O3-NaTiO2 in R-3m, Zr substituting for Ti, 1 in 7
functional: LDA
remark: doubtful: it includes the strain energy of another functional's geometry
substitution energy E_sub: 0.2 eV

SrMn2As2 in P-3m1, with -1.6% equibiaxial strain parallel to (0001) in the ordered crystal's frame
functional: PBE
electronic density of states near the Fermi level (within about 0.4 eV): 0.324 states/eV per atom
maximum site-projected spin moment: 3.513 μB
experimental value: unstrained SrMn2As2 (trigonal CaAl2Si2-type, P-3m1): ordered moment 3.6 μB (for Mn, neutron diffraction)

Sn2S3Se in Cm, sheet, 2 layers thick
functional: PBE+D3
remark: doubtful
electron affinity: 5.3 eV

B2 CsBr
functional: revPBE+D3
average volume per atom: 44 Å³ per atom

Ti2CN in P4/mmm, (110) surface, 4.2 Å film
functional: MACE-MPA-0 (machine-learned potential)
surface energy γ: 2.1 J/m²

Mo3RuSi4 in P-6m2
functional: PET-OMat-S (machine-learned potential)
Debye temperature (elastic): 497.6 K

InGaAlSb3 in Imm2, Ga_In (q = 0) defect, supercell of 30 atoms
functional: B3LYP
calculated largest spacing between adjacent energy levels near the Fermi level: 1.402 eV
calculated gap between the highest occupied and lowest unoccupied levels: 1.402 eV

TiCoNiSi6 in I4mm
functional: PBE
a-axis lattice constant: 3.658 Å
c-axis length: 19.19 Å
density ρ: 4.319 g cm⁻³
average nearest-neighbor distance: 2.355 Å
closest atom–atom distance: 2.273 Å

HfCu in Pm-3m, (110) slab, 11.3 Å thick film
functional: PBEsol
average nearest-neighbor distance: 2.685 Å
slab thickness between the outermost nuclei: 9.021 Å
closest atom–atom distance: 2.659 Å

Nb2CN in P4/mmm, (110) surface, 8.8 Å film
functional: LDA
work function: 3.8 eV

AlCl3 in C2/m, sheet, 5 layers
functional: PBE0@PBE
valence band maximum below the vacuum level: 9.2 eV

NbWSe4 in P-6m2
functional: optB88-vdW
electronic density of states near the Fermi level (within about 0.4 eV): 0.399 states/eV per atom

wurtzite InP in P63mc, (10-10) surface, 10.9 Å film
functional: PBE+D3(BJ)
valence band maximum below the vacuum level: 5.1 eV
experimental value: InP (phase not stated): ionisation energy 5.69 eV (photothreshold)

Pt9AuHg2P2 in Cm, far pair
functional: r2SCAN
closest separation of the Au atom pair: 4.856 Å

Mg3ZnCd2Te6 in Cm, (010) surface, 13.6 Å film
functional: PBEsol+D3
valence band maximum below the vacuum level: 5.5 eV

zinc-blende AlP in F-43m
functional: GW (G0W0@PBE)
calculated Eg: 2.3 eV
experimental value: band gap 2.45 eV (300 K)